Simulation summary

- AlPN<sub>2</sub> (C2/m): DFT (LDA) atomic volume 12.0 A^3/atom
- Na6CTe (P-6m2): LAK (remark: doubtful: it includes the strain energy of another functional's geometry) heat of formation 0.16 eV/atom
- AlB<sub>3</sub>N<sub>4</sub> (Imm2), P = 4 GPa: PET-OMAD-S+D3(BJ) (machine-learned potential) atomic volume 9.2 A^3/atom
- cubic SnSrO<sub>3</sub> (Pm-3m): GW (G₀W₀@PBE) calculated energy band gap 3.09 eV [measured: SnSrO3 (orthorhombic perovskite, Pnma): band gap = 4.27 eV (indirect)]
- ordered Ga<sub>0.6</sub>Al<sub>0.4</sub>As<sub>0.4</sub>Sb<sub>0.6</sub> (Imm2), under +3.6% shear between [001] and [010]: HSE06@PBE calculated energy band gap 0.89 eV
- LaRu3Si2 (P6/mmm): DFT (LDA) DOS near E<sub>F</sub> (about ±0.2 eV) 0.972 states/eV per atom
- InCe<sub>3</sub> (Pm-3m), biaxial ε<sub>∥</sub> = -0.75%, (110) plane: PET-OMat-S (machine-learned potential) strain energy per atom 0.914 meV per atom, avg. in-plane stress (+ = tension) -0.708 GPa
- ordered Ga<sub>0.25</sub>Al<sub>0.75</sub>Te (I-42m): MACE-MPA-0 (machine-learned potential) heat of formation -0.13 eV/atom
- BaSrHf2O6 (P4/mmm): HSE06@PBE calculated E<sub>g</sub>^dir 5.668 eV
- GaIn<sub>4</sub>AlS<sub>6</sub>, two-dimensional crystal, keeping the AlIn<sub>4</sub>GaSe<sub>6</sub> lattice: r2SCAN+D4 (remark: doubtful) E<sub>vac</sub> − E<sub>VBM</sub> 6.21 eV
- ZrHfPbBaO<sub>6</sub> (Pmmm): MACE-MPA-0 (machine-learned potential) atomic volume 14.9 A^3/atom
- Sn<sub>2</sub>CuPt (P-3m1), biaxial ε<sub>∥</sub> = -1%, (0001) plane: DFT (LDA) calculated energy band gap 0.00 eV
- ordered In<sub>1.5</sub>Al<sub>0.5</sub>O<sub>3</sub> (R-3), R3 chemical order, 12% hetero-pairs: DFT-r2SCAN (remark: doubtful: it includes the strain energy of another functional's geometry) heat of formation -2.16 eV/atom
- TiNbS<sub>4</sub> (P-6m2): GFN1-xTB (tight binding) calculated energy band gap 0.00 eV
- In<sub>2</sub>SrBaO<sub>5</sub> (Cc), ε_[100] = +1%, uniaxial: HSE06@PBE calculated energy band gap 2.19 eV
- ReMoS<sub>4</sub> (P-3m1), P = 6 GPa: DFT-r2SCAN calculated energy band gap 0.00 eV
- GeC (P63/mmc), at 0.5 GPa: DFT (LDA) (remark: without LO-TO splitting) maximum zone-center phonon frequency (no LO-TO splitting) 896 cm⁻¹
- V<sub>3</sub>CdO<sub>7</sub> (R-3): PBE+U max. atomic spin moment m<sub>s</sub> 1.000 μ_B
- MgZnO2 (Pm): DFT-PBE minimum first-shell distance around Zn 1.999 Å, maximum distance from Zn to its first-shell neighbors 2.028 Å
- h-TiBaO<sub>3</sub>, under +2.25% shear between [0001] and [1-100]: PET-OMAD-S (machine-learned potential) strain energy per atom 1.355 meV per atom, shear stress 1.483 GPa
- NaAsF<sub>4</sub> (Cmcm): DFT-PBEsol atomic volume 19.3 A^3/atom
- ordered Cd<sub>0.5</sub>Hg<sub>0.5</sub>S<sub>0.5</sub>Te<sub>0.5</sub> (R3m), P = 1 GPa: DFT-PBEsol atomic volume 29.0 A^3/atom
- ordered W<sub>0.5</sub>Mo<sub>0.5</sub>O<sub>3</sub> (C2/m): SCAN average electron effective mass 0.26 m₀
- Ta<sub>2</sub>Zr (I4/mmm), +3% [001] uniaxial strain, lateral dimensions fixed: rSCAN DOS near E<sub>F</sub> (about ±0.2 eV) 1.194 states/eV per atom
- γ′-Fe4C (Pm-3m), +3% biaxial strain in the (001) plane, other dimensions held: DFT-PBE DOS at the Fermi level 1.267 states/eV per atom, spin polarisation near the Fermi level -43.30 %, max. atomic spin moment m<sub>s</sub> 3.098 μ_B, avg. in-plane stress (+ = tension) 10.73 GPa
- Sc6FeSb2 (P-62m): DFT-PBEsol a-axis lattice constant 7.561 Å, c-axis length 3.840 Å, crystallographic density D<sub>x</sub> 4.971 g/cm3, avg. NN distance r<sub>NN</sub> 2.799 Å, minimum first-shell distance around Fe 2.599 Å, maximum distance from Fe to its first-shell neighbors 2.599 Å [measured: a = 7.587, c = 3.937 Å (diffraction)]
- Cu<sub>3</sub>YBa<sub>2</sub>O<sub>8</sub> (P4/mmm), biaxial ε<sub>∥</sub> = +1.5%, (100) plane: PET-OMat-S (machine-learned potential) strain energy per atom 2.827 meV per atom, avg. in-plane stress (+ = tension) 2.340 GPa
- C15 ZrMo2 (Fd-3m), +0.8% uniaxial strain along [110]: r2SCAN+rVV10 DOS near E<sub>F</sub> (about ±0.2 eV) 0.512 states/eV per atom
- GeSi2O6 (C222), +1% uniaxial strain along [010]: DFT-PBEsol a-axis lattice constant 5.137 Å, b-axis length 9.135 Å, c-axis length 5.636 Å, crystallographic density D<sub>x</sub> 2.822 g/cm3, avg. NN distance r<sub>NN</sub> 1.631 Å, minimum first-shell distance around Ge 1.735 Å
- Al<sub>2</sub>In<sub>4</sub>N<sub>3</sub>As<sub>3</sub> (P3m1): BLYP DOS near E<sub>F</sub> (about ±0.4 eV) 0.110 states/eV per atom
- ScInO<sub>3</sub> (P6<sub>3</sub>/mmc): DFT-PBE crystallographic density D<sub>x</sub> 5.235 g/cm3, avg. NN distance r<sub>NN</sub> 2.103 Å, a-axis lattice constant 3.461 Å, c-axis length 12.71 Å, ⟨d<sub>NN</sub>⟩ (Sc site, 5-fold coordination) 2.051 Å
- PbSrP (P-6m2), P = 6 GPa: DFT-r2SCAN DOS near E<sub>F</sub> (about ±0.2 eV) 0.335 states/eV per atom, mean Fermi velocity ⟨v<sub>F</sub>⟩ 6.593 10⁵ m/s